First-principles data

When At_{Cd}[0] in a sheet of CdAt2 (36-atom cell) is calculated with HSE06 hybrid DFT, the ionization potential (IP) is 5.90 eV.
We ran HSE06 hybrid DFT on Cu_{Sc}[0] (site 1 of 4) in Sc8PdCu2 (space group C2/m, monoclinic) (33-atom cell) and found that its electronic DOS in a window of about ±0.4 eV centered on the Fermi energy is 0.554 states/eV per atom.
When ordered Li2BaCd2Si0.5Ge1.5 (space group Cm, monoclinic) is calculated with PET-OMat-S (machine-learned potential), the volume per atom is 23.2 Å³ per atom.
When a sheet of NbSnSe4 (space group C2/m, monoclinic) (1 layer) is calculated with r2SCAN meta-GGA (remark: doubtful), the electron work function is 5.48 eV.
When the (110) surface of ordered PbSe0.8Te0.2 (space group I4/mmm, tetragonal) (12.4 Å film) is calculated with HISS, the electron affinity χ is 3.32 eV.
When ordered Pb2CdS1.5Se1.5 (space group C2/m, monoclinic) is calculated with r2SCAN meta-GGA (remark: doubtful), the effective mass of electrons is 0.19 m0.
We ran GGA-PBEsol on Cs2SnCl3Br (space group I4mm, tetragonal) and found that its computed lowest direct band-gap energy E_dir is 1.304 eV.
We ran PET-OMAD-S (machine-learned potential) on Cd_{Zn} (next to 1 Ni and 2 Zn) in La2NiZn3 (space group Pmm2, orthorhombic) (1 in 12) (remark: doubtful: it relaxed to a cell whose proportions differ from the given one's by over 8%) and found that its substitutional energy is -0.05 eV.
When the (100) surface of CaTaNO2 (space group I4/mcm) (10.9 Å film) is calculated with SOGGA, the electron affinity χ is 3.23 eV.
We ran optB88-vdW on the (10-10) surface of Y6MnSn2 (space group P-62m, hexagonal) (14.0 Å film) and found that its electronic DOS in a window of about ±0.2 eV centered on the Fermi energy is 0.920 states/eV per atom, its spin polarisation near the Fermi level is -31.99 % and its highest spin magnetic moment among all atomic sites is 2.793 Bohr magnetons.
Experiment gives ZrSi (Pnma) a volume of 17.41 Å³/atom (diffraction). When α-ZrSi (space group Pnma) is calculated with r2SCAN meta-GGA, the volume per atom is 17.7 Å³ per atom.
When Pd6Au5In (space group Immm) is calculated with GGA-PBEsol, the elastic Debye temperature θ_D is 225.8 K.
When MgGdIn (space group P-62m, hexagonal) is calculated with GGA-PBEsol, the lattice parameter along the a axis is 7.499 Å and the c-axis lattice parameter is 4.660 Å.
When Sn substituting for In (site 5 of 5) in In7GaTe8 (space group C2) (1 in 14) is calculated with PET-OMat-S (machine-learned potential), the substitutional energy is 0.56 eV.
When the (10-10) surface of CsSnBi (space group P63mc, hexagonal) (4.0 Å film) is calculated with HSE03, the computed band gap is 0.56 eV.
We ran GGA-PBEsol on a sheet of VPt2SSe5 and found that its highest spin magnetic moment among all atomic sites is 1.013 Bohr magnetons.